* Fe2NaAs2 (space group I4/mmm), no spin: r²SCAN formation enthalpy -0.07 eV per atom
* PdSrNa3 (space group Cmcm): r2SCAN+rVV10 crystal density 2.61 g/cm3, atomization energy per atom 2.16 eV per atom, Fermi-level density of states 0.42 per eV per atom
* La6CuZn (space group P4/mmm): r²SCAN V/N 31.8 A^3/atom
* CsH3 (space group P4/mmm): HSE calculated smallest direct band-gap energy Eg,dir 2.28 eV, crystal density 2.93 g/cm3, formation energy with respect to competing phases 138 meV/atom
* In4Sn (space group P3m1): GGA-PBEsol magnetic moment per atom 0.00 μ_B/atom
* cubic RbClO4 (space group F-43m): r²SCAN V/N 18.4 A^3/atom; vs lab value: volume 18.65 Å³/atom (diffraction)
* SrCuSn2 (space group Cmcm): r2SCAN, for the best-conducting or the mean polarisation lowest plasmon energy ħω_p (highest-conductivity or averaged polarization) 12.06 eV
* SnPdAc (space group Imm2): r2SCAN, from the elastic constants vL (polycrystal) 3.30 km/s, vt (polycrystal) 1.72 km/s, Debye temperature θD calculated from elastic constants 190 K